r²SCAN+rVV10 predicts that the (11-20) face of kotulskite (PdTe) (10.4 Å film) has a calculated band gap of 0.00 eV. Experiment gives bulk PdTe (P63/mmc) a band gap of 0 eV (a metal, no gap).
r2SCAN meta-GGA predicts that the (11-20) face of rhombohedral CsBr3 (space group R-3m) (12.8 Å film) has an electron affinity of 4.32 eV.
PET-OMat-S (machine-learned potential) predicts that Sc5Pd4Au (space group P4/mmm) has a bulk modulus of 108 GPa.
r2SCAN meta-GGA gives hafnium at the tungsten position (Hf_{W}) in monoclinic WAlO4 (space group C2/m) (1 in 8) a lattice constant a of 9.131 Å, a lattice constant b of 5.782 Å, a lattice constant c of 4.567 Å, a mean distance from the doped site to its 6 nearest neighbours of 2.060 Å and a change in volume per atom of 1.443 %.
r²SCAN+D3(BJ) gives perovskite YGaO3 (space group Pnma) a volume of 10.9 Å³/atom.
GGA-PBEsol gives the (010) face of orthorhombic SrYAgSTe2 (space group Cmcm) (21.4 Å film) a calculated smallest direct gap of 0.824 eV.
GGA-PBEsol predicts that monoclinic Pb2FeBiO6 (space group C2/m) (remark: not the ground state) has a density of states within about 0.2 eV of the Fermi level of 0.140 states/eV per atom, a spin polarisation near the Fermi level of -12.52 % and a largest spin moment on one atom of 2.164 μB.
r²SCAN+SOC gives a neutral carbon vacancy defect (Vac_{C}) (site 2 of 2) in orthorhombic Nb8RuAl3C4 (space group Imm2) (32-atom cell, from the pure elements) (remark: doubtful: it includes the strain energy of another functional's geometry) a defect formation energy of 2.78 eV.
r2SCAN meta-GGA gives Al substituting for Zn (site 3 of 3) in SrZn3 (space group C2/m) (1 in 27) a lattice constant a of 9.820 Å, a lattice constant b of 5.645 Å, a lattice constant c of 9.375 Å, a mean distance from the doped site to its 7 nearest neighbours of 2.780 Å and a change in volume per atom of 0.185 %.
HSE06 hybrid DFT predicts that a neutral Zn-on-Mg antisite in Ca2Mg3Zn (space group R-3m) (24-atom cell, from the pure elements) (remark: doubtful: it includes the strain energy of another functional's geometry) has a defect formation energy of -0.18 eV.
r2SCAN meta-GGA predicts that a neutral nickel-on-cobalt antisite defect (Ni_{Co}) (site 1 of 3) in orthorhombic Co5Ni2Ga (space group Amm2) (32-atom cell) has a mean outward shift of the defect site's first shell of neighbours of -0.002 Å and a largest shift of a host atom of 0.020 Å.
GGA-PBEsol predicts that the (001) face of monoclinic Sc3Se2S2 (space group C2/m) (6.4 Å film) has a calculated band gap of 0.00 eV.